Calculated properties

With DFT-PBEsol, we obtain for orthorhombic Ga2NP [Pmn2_1] a shear modulus (Hill average) of 64.59 GPa, a Young's modulus (Hill average) of 163.3 GPa, a Poisson's ratio (Hill average) of 0.264, a Vickers hardness (empirical estimate) of 9.753 GPa, a longitudinal speed of sound in a polycrystal of 6.341 km/s and a transverse speed of sound in a polycrystal of 3.589 km/s.
With G0W0+BSE, we obtain for tetragonal mercurous iodide [I4/mmm] (0.5 GPa) a refractive index at 589 nm with excitons of 3.305.
With GAM, we obtain for tetragonal Hf2V2SiGe [I4mm] a density of states within about 0.2 eV of the Fermi level of 0.516 states/eV per atom.
With DFT (r2SCAN), we obtain for rhombohedral RbFeF6 [R-3m] (fixed RbRuF6 cell) a net moment of 0.4 μB/atom.
Calculations on tetragonal SrCrO2 [P4/mmm] with PET-OMat-S (machine-learned potential) (remark: not the ground state) yield a shear modulus (Hill average) of 74.11 GPa, a Young's modulus (Hill average) of 179.9 GPa, an elastic constant C11 of 270.8 GPa, an elastic constant C12 of 77.11 GPa, an elastic constant C13 of 31.26 GPa and an elastic constant C33 of 163.6 GPa.
With r2SCAN+D3(BJ), we obtain for N [Immm] (remark: doubtful: two programs disagree under rev-vdW-DF2) a volume of 19 Å³/atom.
With rev-vdW-DF2, we obtain for CS2 [P42/mnm] (at 2 GPa) (remark: without LO-TO splitting) a top optical phonon of 1484 cm-1. Experimentally, CS2 (Cmce) at ambient pressure has a highest zone-centre phonon of 1530 cm⁻¹ (ATR infrared).
With DFT (r2SCAN), we obtain for rhombohedral YZrTiNi9 [R3m] a lattice constant a of 4.800 Å, a lattice constant c of 23.46 Å, a density of 8.048 g/cm³, a mean distance to the nearest neighbour of 2.465 Å, a shortest distance from Ti to its first shell of neighbours of 2.694 Å and a longest distance from Ti to its first shell of neighbours of 3.212 Å.
Calculations on rhombohedral yttrium oxyiodide [R-3m] with DFT (LDA) yield a hole mass (harmonic mean over directions) of 0.688 m_e.
With hybrid DFT (HSE06), we obtain for TiNiPt2AlGa [Pmm2] (Pmm2 order with 50% unlike pairs) a computed band gap of 0.0 eV.
Calculations on Sc3NiGa3Ge2 [P-62m] with vdW-DF-cx yield a volume of 17 Å³/atom.
With DFT (r2SCAN), we obtain for rhombohedral Al7P6Sb [R3m] (remark: doubtful: the gap is so narrow that the bands may be crossed or inverted) a computed band gap of 0.1 eV.
Calculations on orthorhombic TiTa2NiSi4 [Pmm2] with PET-OMat-S (machine-learned potential) yield a volume of 15 Å³/atom.
With DFT (r2SCAN), we obtain for orthorhombic La2Pt2SiGe3 [Amm2] (+1.5% [001] uniaxial strain) a volume of 21 Å³/atom.
Calculations on monoclinic AlGa3Te3Se [Cm] with HSE06+D3 yield a computed band gap of 1.4 eV.
With hybrid DFT (HSE06), we obtain for Fe3Co3Pd4 [P3m1] an energy of formation of -0.2 eV/atom.
With HSE12, we obtain for monoclinic Tl2CuMnCl6 [C2/m] (up-up-down spin configuration) a net moment of 0.2 μB/atom.
With DFT (r2SCAN), we obtain for monoclinic NbVO5 [Cc] (+2% [010] uniaxial strain) a longest distance from O to its first shell of neighbours of 2.167 Å and a mean transverse strain of -0.520 %.
Calculations on CaRuPb2O6 [R-3] (R-3 order with 50% unlike pairs) with MACE-MPA-0 (machine-learned potential) yield a highest zone-centre vibration of the computed cell of 564.1 cm⁻¹ and an energy relative to the R-3 order with 57% unlike pairs of 49.70 meV/atom.
Calculations on Pb3P2Se6 [P-3] (+1% uniaxial strain along [1-100]) with hybrid DFT (HSE06) yield a computed smallest direct gap of 1.877 eV, an energy relative to the unstrained cell of 0.211 meV/atom and a uniaxial stress, positive in tension of 0.235 GPa.
Calculations on rhombohedral CoPdS3 [R3c] with TM (remark: doubtful: it includes the strain energy of another functional's geometry) yield an energy of formation of -0.3 eV/atom.
Calculations on Mg2STe [P1] with SevenNet-l3i5 (machine-learned potential) yield an energy relative to the I-42d order of 12.00 meV/atom.
With DFT-PBEsol, we obtain for purple plague (AuAl2) [Fm-3m] (+3% [001]/[110] shear strain) a density of states within about 0.2 eV of the Fermi level of 0.304 states/eV per atom, a mean Fermi velocity of 10.71 10⁵ m/s, an energy relative to the unstrained cell of 2.092 meV/atom and a shear stress of 1.386 GPa.
With hybrid DFT (HSE06), we obtain for monoclinic Ba2Au2Te2Se [C2/m] a density of 6.677 g/cm³, a mean distance to the nearest neighbour of 2.839 Å, a lattice constant a of 15.26 Å, a lattice constant b of 4.756 Å, a lattice constant c of 7.069 Å and a β of the conventional cell of 103.5 °.
Calculations on monoclinic Pt10NiPd [C2/m] with DFT-PBEsol yield a volume of 15 Å³/atom.
With MACE-MPA-0 (machine-learned potential), we obtain for orthorhombic MgSn3Se3Te [Pmm2] (remark: without LO-TO splitting) a top optical phonon of 195 cm-1.
Calculations on tetragonal Zn2InP2 [I4/mmm] with hybrid DFT (HSE06) yield a computed band gap of 0.0 eV.
With vdW-DF3-opt1, we obtain for monoclinic AlGaSSe2 [Cc] (remark: doubtful: it includes the strain energy of another functional's geometry) an energy of formation of -0.8 eV/atom.
With MACE-MPA-0 (machine-learned potential), we obtain for rhombohedral Y2PtPd3 [R-3m] a volume of 19 Å³/atom.
With BEEF-vdW, we obtain for orthorhombic WTe3 [Cmcm] (fixed NbTe3 cell) a density of states within about 0.2 eV of the Fermi level of 0.534 states/eV per atom.
With DFT-PBEsol, we obtain for tetragonal IrCo4Al5 [P4/mmm] (remark: without LO-TO splitting) a top optical phonon of 430 cm-1.
With SCAN+rVV10, we obtain for monoclinic LaAlSe2 [Cm] an onset of strong absorption (10 per μm) of 1.437 eV, a reflectance at 589 nm of 43.01 %, a refractive index at 589 nm of 3.970, an extinction coefficient at 589 nm of 1.779, a refractive index at 193 nm of 1.937 and an extinction coefficient at 193 nm of 2.236.